DFT results

PET-OMat-S+D3(BJ) (machine-learned potential) predicts that Ag3VSSe3 [R3m] has an elastic stiffness c44 of 12.09 GPa, a ν_VRH of 0.354, a longitudinal sound speed in the polycrystalline material of 2.614 km/s, a polycrystalline shear wave velocity of 1.242 km/s and an elastic Debye temperature θ_D of 138.9 K. DFT (PBEsol) gives rhombohedral SnSi6C2Ge5 [R3m, #160] (at 3 GPa) an average volume per atom of 18 Å³/atom. DFT (PBEsol) gives Cu2BiMnSe4 [I-42m] a net spin moment of 0.5 μB per atom. DFT (PBEsol) predicts that cubic LaBi [Fm-3m, #225] has a formation energy from the elements of -1.1 eV per atom. As measured, it has a formation enthalpy of -53 kcal/mol (NaCl type). DFT (PBEsol) predicts that tetragonal Sc2MnCuC [P4/mmm, #123] (remark: not the ground state) has a net spin moment of 0.3 μB per atom. BEEF-vdW gives hexagonal Rh4Co5Ni [P-6m2, #187] (uniaxial [11-20] strain of +1%) a net spin moment of 1.1 μB per atom. r2SCAN meta-GGA predicts that orthorhombic Rh5Al3 [Cmmm, #65] (biaxial ε_∥ = +1%, (001) plane) has an average volume per atom of 14 Å³/atom. DFT (PBEsol) gives delta-WN [P-6m2] (+4.5% uniaxial strain along [0001]) an average volume per atom of 10 Å³/atom. Measurements on unstrained WN (P-6m2) find a volume of 10.23 Å³/atom (diffraction). r2SCAN meta-GGA gives trigonal RaBi2O6 [P-31m, #162] a formation energy from the elements of -1.5 eV per atom. PET-OMAD-S (machine-learned potential) predicts that monoclinic Al2In2NPAs2 [C2, #5] has a ΔE vs. Pmm2 order of -36.48 meV atom⁻¹. r2SCAN meta-GGA predicts that trigonal Sr3Fe2PbO9 [P-3m1, #164] has a net spin moment of 0.5 μB per atom. N12 gives trigonal Sc2CuAl3 [P3m1, #156] an average volume per atom of 17 Å³/atom. LAK predicts that tetragonal ordered W1.5Mo1.5Pt [P-4m2, #115] ((001) biaxial strain, ε_∥ = +2.4%, ε_⊥ = 0) has a DOS near E_F (about ±0.2 eV) of 0.747 states/eV per atom. HISS gives MnFeAu4Ga2 [P4/mmm] (on the lattice of MnFePt4Ga2) a DOS near E_F (about ±0.2 eV) of 0.250 states/eV per atom, a spin polarization near the Fermi level of -30.67 % and a largest atomic spin magnetic moment of 4.390 μ_B. EAM (force field) gives TiTa4W5 [P4/mmm] an elastic stiffness c44 of 120.4 GPa, a ν_VRH of 0.309, a longitudinal sound speed in the polycrystalline material of 4.692 km/s, a polycrystalline shear wave velocity of 2.465 km/s and an elastic Debye temperature θ_D of 320.7 K. r2SCAN meta-GGA gives orthorhombic Sc3Mn2IrSnGe2 [Amm2, #38] (uniaxial [010] strain of +3%) a net spin moment of 0.8 μB per atom.